{"formula": "Rh2FeSn", "sg": "I4/mmm", "xc": "r²SCAN", "D_calc [g/cm³]": 10.56, "energy above the lowest-energy combination of other phases [meV per atom]": -20, "cohesive energy Ec [eV/atom]": 5.06, "density of states at the Fermi energy [per eV per atom]": 0.26}
{"formula": "ScAlCO", "sg": "R-3m", "xc": "HSE", "theoretical minimum direct band gap [eV]": 2.44, "D_calc [g/cm³]": 3.59, "energy above the lowest-energy combination of other phases [meV per atom]": 12}
{"formula": "In3S6Sc", "sg": "R3, rhombohedral", "xc": "HSE", "theoretical minimum direct band gap [eV]": 2.51}
{"formula": "Fe2Ho3Ni7", "sg": "R-3m, rhombohedral", "xc": "r²SCAN", "remark": "4f moments left out; the magnetic order is undecided", "maximum atomic magnetic moment μ_max [μB]": 2.89, "saturation magnetisation μ_0M_s [T]": 0.00, "abs(P(EF)) [%]": 0.00, "energy gain of the FM state over the most stable alternative spin configuration [meV per magnetic atom]": -3}
{"formula": "Ca3Al2P4", "sg": "C2/c", "case": "carriers: electrons", "xc": "HSE", "HSE06 electron effective mass along the lightest direction [m_0]": 0.51, "effective mass m* of electrons along the axis of largest mass from the HSE06 hybrid functional [m_0]": 1.47, "assured electron DOS mass mde calculated with the HSE06 hybrid functional [m_0]": 1.01, "electron complexity factor (HSE06)": 1.4, "assured electron complexity factor (HSE06)": 1.4, "minimum vertical separation between the two lowest conduction bands near the CBM (HSE06) [eV]": 0.17}
{"formula": "Al4Au4Sr3", "sg": "Immm, orthorhombic", "case": "(110)-oriented surface", "xc": "r²SCAN", "γ_surf [J m-2]": 0.75}
{"formula": "Ba2O(SeO4)", "sg": "P21/c", "xc": "GGA-PBEsol", "compression modulus [GPa]": 45}
{"formula": "L12 YPd3", "sg": "Pm-3m", "xc": "r²SCAN", "mean atomic volume [Å^3/atom]": 17.2, "experiment": "volume = 16.83 Å³/atom (diffraction)"}
{"formula": "AlPt2Zn", "sg": "I4/mmm, tetragonal", "case": "spin-unpolarized", "xc": "r²SCAN", "D_calc [g/cm³]": 14.11, "cohesive energy Ec [eV/atom]": 4.94, "density of states at the Fermi energy [per eV per atom]": 0.204}
{"formula": "MgHf3N", "sg": "Cmcm", "xc": "r²SCAN", "theoretical band-gap energy [eV]": 0.00}
{"formula": "BiGaSe3", "sg": "Ama2, orthorhombic", "xc": "the study of doping limits (r²SCAN+rVV10, against HSE06's band edges)", "E_CBM − E_pin for n-type doping [eV]": 0.35}
{"formula": "F8HfHgLi2", "sg": "I-4, tetragonal", "case": "(112)-oriented surface", "xc": "r²SCAN", "γ_surf [J m-2]": 0.49}
{"formula": "Ho4Tl5", "sg": "P6_3/mcm, hexagonal", "case": "(30-34)-oriented surface", "xc": "r²SCAN", "work function [eV]": 3.59}
{"formula": "O3SnZr", "sg": "R-3, rhombohedral", "case": "As_Zr", "xc": "the study of a defect in HSE06 (with r²SCAN+rVV10's lattice and size correction)", "HSE06 defect acceptor level above the VBM [eV]": 1.04, "deepest defect energy level above the VBM or below the CBM, whichever is closer (DFT-HSE06) [eV]": 1.04, "As donor level below the conduction band minimum (HSE06) [eV]": 1.94}
{"formula": "BaCdO2", "sg": "P3_121, trigonal", "xc": "r²SCAN", "E_f [eV/atom]": -1.99}
{"formula": "AgP15", "sg": "P-1, triclinic", "case": "(001)-oriented surface", "xc": "r²SCAN+rVV10", "γ_surf [J m-2]": 0.21}
{"formula": "HgNb15N16", "sg": "Fmm2", "xc": "r²SCAN", "D_calc [g/cm³]": 8.69, "energy above the lowest-energy combination of other phases [meV per atom]": 179, "cohesive energy Ec [eV/atom]": 6.52, "density of states at the Fermi energy [per eV per atom]": 0.33}
{"formula": "AlCo11Ga24", "sg": "I4/mmm, tetragonal", "xc": "r²SCAN", "remark": "the magnetic order is undecided", "maximum atomic magnetic moment μ_max [μB]": 0.52, "saturation magnetisation μ_0M_s [T]": 0.07, "abs(P(EF)) [%]": 2}
{"formula": "Al2BeN4Si", "sg": "Pc, monoclinic", "xc": "HSE", "minimum vertical separation between the two lowest conduction bands near the CBM (HSE06, up to 5 eV) [eV]": 0.14}
{"formula": "BiCuSb14Te24", "sg": "Cm", "xc": "r²SCAN+rVV10", "mean atomic volume [Å^3/atom]": 32.4}
{"formula": "Bi17In6O36Sc", "sg": "P1, triclinic", "xc": "r²SCANh", "magnetization M [Bohr magnetons per atom]": 0.00}
{"formula": "AgAu4Sn", "sg": "C2, monoclinic", "case": "(31-1)-oriented surface, slab: large", "xc": "r²SCAN", "ΔE_ads(COOH) at the r²SCAN level [eV]": -0.49, "ΔE_ads(HCOO) at the r²SCAN level [eV]": -1.09, "adsorption energy of COOH relative to that of HCOO at the r²SCAN level [eV]": 0.604}
{"formula": "Ga5P3Te3", "sg": "Pmm2, orthorhombic", "xc": "HSE06 with spin-orbit coupling where it matters, at 300 K", "density of states effective mass of holes calculated with the HSE06 hybrid functional [m_0]": 0.74}
{"formula": "Co2InTb2", "sg": "Cmmm, orthorhombic", "case": "(061)-oriented surface", "xc": "r²SCAN", "γ_surf [J m-2]": 1.26}